Crystal & Symmetry & Case & Functional & Remark & ΔH$_{f}$ [eV atom⁻¹] & observed \\
\hline
Bi2In2Sb2Te9 & C2/m & - & PET-OMat-S (machine-learned potential) & doubtful: it includes the strain energy of another functional's geometry & -0.19 & - \\
HgPtCl6 & C2/m & sheet, 1 layer & r2SCAN+D3(BJ) & - & -0.62 & - \\
TiRhCuSn & F$\bar{4}$3m & - & optB88-vdW & doubtful: it includes the strain energy of another functional's geometry & -0.26 & - \\
HfAg$_{4}$Zn$_{5}$ & P4/mmm & - & HSE06 & doubtful: it includes the strain energy of another functional's geometry & -0.08 & - \\
Mg2Pb3S4Se & R-3m & - & HSE06 & - & -0.90 & - \\
AgInGeO4 & I-4 & - & SevenNet-l3i5 (machine-learned potential) & - & -1.23 & - \\
ScNi$_{5}$ & P6/mmm & - & SCAN & doubtful: it includes the strain energy of another functional's geometry & -0.28 & - \\
MgHgGePbP$_{4}$ & I$\bar{4}$ & - & PBEsol & - & -0.05 & - \\
HfZr2Se2Te4 & Cm & - & rVV10 & - & -0.97 & - \\
KTaO3 & R-3 & - & TM & doubtful: it includes the strain energy of another functional's geometry & -2.68 & KTaO3 (perovskite, Pm-3m): formation enthalpy = -1408 kJ/mol (powder, calorimetry) \\
TaNbO5 & Pmc21 & - & BLYP & - & -2.94 & - \\
Ga$_{2}$Al$_{10}$As$_{3}$P$_{5}$Sb$_{4}$ & Cm & - & WC & doubtful: it includes the strain energy of another functional's geometry & -0.32 & - \\
Zr$_{4}$CoPd & P4/mcc & - & PBEsol & - & -0.40 & - \\
Sc$_{4}$PS$_{4}$ & I4/m & - & PBEsol & - & -1.87 & - \\
HfSnS$_{2}$Te$_{2}$ & P2/m & - & r2SCAN+D3(BJ) & - & -0.80 & - \\
Ti$_{2}$Ge & P4/nmm & - & r2SCAN+SOC & doubtful: it includes the strain energy of another functional's geometry & -0.65 & - \\